Computed values

LDA gives CoPO4 [P3121] a magnetization M of 0.7 μB per atom. PET-OMat-S (machine-learned potential) gives MgMo4Al intermetallic [C2/m] (remark: without LO-TO splitting) a top zone-centre optical mode of 341 cm-1. PBE0@PBE gives the tantalum niobium oxide TaNbO5 [P2_1/m] ((001) plane strained biaxially by -4.5%, remaining dimensions unchanged) a theoretical E_g (direct) of 4.896 eV. PBE predicts that the copper indium aluminum sulfide Cu2InAlS4 [P-3m1] has an atomic volume of 21 Å³/atom. PET-OMAD-S (machine-learned potential) gives MoGeSi [I4mm] (ε_biax = +3% in the (001) plane) a strain energy of 29.78 meV/atom and an average of the two in-plane principal stresses (tension taken as positive) of 10.81 GPa. PBEsol predicts that NiS [Fm-3m] (+1% biaxial strain in the (001) plane, other dimensions held) has a theoretical band gap of 0.0 eV. Measurements on unstrained NiS (hexagonal NiAs-type, low-temperature phase, P63/mmc) find a band gap of 0.15 eV (single crystal, optical reflectivity). PBE predicts that Er3CrRh2 intermetallic [Fd-3m] has an atomic volume of 21 Å³/atom. PBE gives α-Si3N4 [P31c] (uniaxially strained by +2.4% along [0001]) an average strain perpendicular to the loading direction of -0.528 %.